| compound | space group | system | measured | functional | remark | result |
|---|---|---|---|---|---|---|
| Mn3 Nb1 Te4 | P4̄3m, #215 | - | - | r2SCAN meta-GGA | - | formation energy -0.45 eV/atom |
| Cd1 Hf1 K1 S4 Tl1 | I222, #23 | - | - | r2SCAN meta-GGA | doubtful | hole mass (harmonic mean over directions) 1.005 m_e |
| Au5 In1 | P2/m, #10 | - | - | LDA (VWN) | - | density of states within about 0.2 eV of the Fermi level 0.309 states/eV per atom |
| Cd2 S7 Zn5 | R3m, #160 | - | - | mBJ | - | calculated band gap 3.01 eV |
| Al1 As1 Ga2 P2 | C222₁, #20 | - | - | r2SCAN meta-GGA | - | volume 21.1 Å³/atom |
| In1 K1 P2 S7 | C2, #5 | - | - | HSE06 hybrid DFT | - | calculated band gap 3.20 eV |
| S2 W1 | P6̄m2, #187 | under an applied pressure of 1.5 GPa | S2 W1 (R3m) at ambient pressure: volume = 17.74 Å³/atom (diffraction) | GFN1-xTB (tight binding) | doubtful: it relaxed to a cell whose proportions differ from the given one's by over 8% | volume 17.9 Å³/atom |
| CsAcS2 | P63/mmc | - | - | SevenNet-l3i5 (machine-learned potential) | without LO-TO splitting | highest zone-center phonon frequency 209 cm-1 |
| Ag1 Fe8 | I4/mmm, #139 | under biaxial strain of -2.4% in the (001) plane | - | DFT (PBEsol) | - | lattice constant a 8.362 Å; lattice constant c 3.001 Å; density 8.779 g/cm³; mean distance to the nearest neighbour 2.403 Å; shortest distance from Fe to its first shell of neighbours 2.316 Å; longest distance from Fe to its first shell of neighbours 3.001 Å |
| PtAu4 | Immm | - | - | HSE06 hybrid DFT | - | density of states within about 0.2 eV of the Fermi level 0.282 states/eV per atom |
| Au1 Co1 S2 | R3̄m, #166 | - | - | DFT-LDA | - | volume 15.8 Å³/atom |
| C4 Mo1 Si2 Ta1 | P3m1, #156 | - | - | HISS | - | calculated band gap 0.00 eV |
| HfZrPtS6 | Cm | on the lattice of HfZrPtSe6 | - | HSE06 hybrid DFT | - | calculated band gap 2.00 eV |
| In2 Rh1 | Fm3̄m, #225 | - | - | r2SCAN meta-GGA | - | bulk modulus 107 GPa |
| Ge1 Se2 | P4₁2₁2, #92 | sheared by +1.5% between the [100] and [001] axes | - | r2SCAN meta-GGA | - | hole mass (harmonic mean over directions) 0.674 m_e; median energy of the optical transitions 4.759 eV; energy relative to the unstrained cell 0.450 meV/atom; shear stress 0.334 GPa |
| Cd1 O4 Se1 | Pmn2₁, #31 | - | - | DFT (PBEsol) | - | static dielectric constant 8.7 |
| Nb8Te3 | R-3m | - | - | rev-vdW-DF2 | - | density of states within about 0.4 eV of the Fermi level 1.038 states/eV per atom |
| ordered AmAs₀.₂₅P₀.₇₅ | Pm3̄m, #221 | - | - | r2SCAN meta-GGA | - | volume 24.7 Å³/atom |
| FeCo2Ni9 | P4/mmm | at 8 GPa | - | optPBE-vdW | - | volume 10.6 Å³/atom |
| Ta5Pd | P4/mmm | - | - | DFT (PBEsol) | - | calculated band gap 0.00 eV |
| Al6 As5 P1 | R3, #146 | - | - | LC-ωPBE | - | volume 21.8 Å³/atom |
| Cd1 N2 Zr1 | I4₁/amd, #141 | - | - | WC | - | calculated smallest direct gap 1.589 eV |
| Hg3 Pb1 S1 Se3 | P3m1, #156 | under biaxial strain of -4.5% in the (0001) plane | - | r2SCAN meta-GGA | - | volume 29.3 Å³/atom |
| Cd2ZnS2Te | P3m1 | +1.5% uniaxial strain along [1-100] | - | r2SCAN meta-GGA | doubtful: the gap is so narrow that the bands may be crossed or inverted | calculated smallest direct gap 0.043 eV |